The (11-20) facet of wurtzite gallium monophosphide [P6_3mc] (3.9 Å slab) was studied in HSE06@PBE, where its electron affinity equals 3.5 eV. In experiments on GaP (cubic, F-43m), the electron affinity is 4 eV.

Within DFT (PBEsol), the Ir(La)^{0} defect (16-fold site) in intermetallic LaIr3 [C2/m] (supercell size: 36 atoms, chemical potential limit: Ir-rich) is found to have an E_f of 2.2 eV.

Sn2S3Te [P3m1] was studied in PBE+D3(BJ), where its length of lattice vector a equals 3.753 Å and its length of lattice vector c equals 11.99 Å.

Within DFT (PBE), the Va(Al)^{0} defect (site 1 of 3) in gallium aluminum nitride (GaAlN2) [Cm] (calculated in a cell of 36 atoms) is found to have a mean radial displacement of the defect's first coordination shell (positive outward) of 0.234 Å and a greatest distance moved by any host atom of 0.242 Å.

The O(i)^{0} defect in GeSi4C [P3m1] (relative to the pure elements, supercell of 24 atoms) was studied in DFT (PBEsol), where its E_f equals -3.0 eV.

Within PBE+D3(BJ), cesium rubidium bromide (CsRbBr2) [P4/mmm] is found to have a computed bandgap of 4.3 eV.

Within DFT (PBE), the As(Si) defect in PdNiGeSi [Pmn2_1] (1/8 substitution) is found to have an energy of substitution of 0.6 eV.

Within r²SCAN+rVV10, SrSi2 [P4332] is found to have a V/N of 23 Å^3/atom. Experiment gives it a volume of 23.26 Å³/atom (diffraction).

The (001) surface of Ni [Fm-3m] (6.9 Å film) was studied in DFT (PBE) (remark: doubtful: it includes the strain energy of another functional's geometry), where its surface energy σ equals 2.3 J/m². Experimentally, Ni (Fm-3m) has a mean surface energy of 1.73 J/m².

MnNiTi2O6 [R3] was studied in DFT (PBE), where its length of lattice vector a equals 5.097 Å and its length of lattice vector c equals 14.03 Å.

The (11-20) facet of beryllium zinc sulfide (BeZn2S3) [P3m1] (3.7 Å slab) was studied in DFT-LDA, where its computed min. direct gap equals 3.292 eV.

Within DFT-LDA, hafnium titanium vanadium oxide (HfTi2VO8) [Cmmm] (remark: doubtful) is found to have a density of states within about 0.4 eV of the Fermi energy of 0.292 states/eV per atom and an electron spin polarization in an energy window around EF of 74.75 %.

Within DFT (PBE), intermetallic ScFeRh [Imma] is found to have a computed bandgap of 0.0 eV.

CoNiGeSi [Pmc2_1] was studied in SevenNet-l3i5 (machine-learned potential), where its lowest q = 0 optical phonon frequency ν_opt (minus sign if imaginary) equals 127.0 cm^-1.

Within vdW-DF-C09, a sheet of rhenium silver chloride (ReAg2Cl6) [R-3] (2 monolayers) is found to have an electron affinity of 5.6 eV.

NaLaTi2O6 (sodium lanthanum titanate) [Cmmm] was studied in HSEsol, where its computed bandgap equals 3.0 eV.